With HSE06, we obtain for Cs$_3$NaTiO$_4$ (Pnma) a calculated minimum direct band gap of 4.51 eV. With HSE06, we obtain for RbWSbO$_6$ (Ima2) a calculated minimum direct band gap of 4.64 eV. With HSE06, we obtain for Mg$_2$ZnO$_3$ (P$\bar{3}$m1) a calculated minimum direct band gap of 5.08 eV, a crystallographic density D$_x$ of 4.75 g cm⁻³ and an energy relative to competing phases of 43 meV atom⁻¹. Calculations on SrZnOS (P6$_3$mc) with HSE06 yield a calculated minimum direct band gap of 3.82 eV. With HSE06, we obtain for TeO$_2$ (P2$_1$/c) a calculated minimum direct band gap of 3.34 eV and a calculated E$_{gap}$ with SO coupling of 3.28 eV. Experimentally, TeO2 (alpha-TeO2 (paratellurite), P41212) has a smallest direct gap of 3.79 eV (powder, diffuse reflectance spectroscopy). Experimentally, TeO2 (amorphous) has an optical gap of 3.37 eV. With HSE06, we obtain for YBi$_3$O$_2$S$_4$ (P4mm) a calculated minimum direct band gap of 1.01 eV. With HSE06, we obtain for ZnTe (P6$_4$22) a calculated minimum direct band gap of 1.44 eV. As measured, ZnTe (F-43m) has a band gap of 2.26 eV (bulk). Calculations on CsOCN (P4mm) with HSE06 yield a calculated minimum direct band gap of 5.68 eV. Calculations on NbVO$_5$ (Cmcm) with HSE06 yield a calculated minimum direct band gap of 2.45 eV. With HSE06, we obtain for Cs$_5$KAs$_2$ (P4/mmm) a calculated minimum direct band gap of 0.88 eV. Calculations on Tl$_2$ThSnTe$_4$ (Imma) with HSE06 yield a calculated minimum direct band gap of 1.10 eV. With HSE06, we obtain for 4H-CdBr$_2$ a calculated minimum direct band gap of 4.06 eV. Experimentally, CdBr2 (R-3m) has a band gap of 4.47 eV. With HSE06, we obtain for Sn$_3$Se$_2$S$_4$ (C2/m) a calculated minimum direct band gap of 2.07 eV. With HSE06, we obtain for trigonal Lu₂AgCuTe₄ (P3m1) a calculated minimum direct band gap of 2.17 eV. With HSE06, we obtain for LiLuO$_2$ (R$\bar{3}$m) a calculated minimum direct band gap of 6.30 eV. Calculations on PbBi$_2$O$_3$(TeO$_3$) (Cmc2$_1$) with HSE06 yield a calculated minimum direct band gap of 3.47 eV. With HSE06, we obtain for ZnWO$_2$Cl$_4$ (Cm) a calculated minimum direct band gap of 2.81 eV. With HSE06, we obtain for Cs2Rb2(N3)3Br (Pn-3) a calculated minimum direct band gap of 5.00 eV. Calculations on KAu$_2$As (P4/nmm) with r²SCAN yield a calculated minimum direct band gap of 0.80 eV. Calculations on NaVMoO$_6$ (Cm) with HSE06 yield a calculated minimum direct band gap of 4.27 eV. With HSE06, we obtain for Nb$_3$TeI$_7$ (P3m1) a calculated minimum direct band gap of 1.17 eV. Calculations on KAg$_3$O$_2$ (Ibam) with HSE06 yield a calculated minimum direct band gap of 1.75 eV. Calculations on Ca$_2$ScSbO$_6$ (R3) with HSE06 yield a calculated minimum direct band gap of 5.97 eV and a crystallographic density D$_x$ of 4.61 g cm⁻³. Calculations on tetragonal TlSe with HSE06 yield a calculated minimum direct band gap of 1.23 eV. Measurements on it find a smallest direct gap of 0.99 eV (in the basal plane, polarised optical measurement).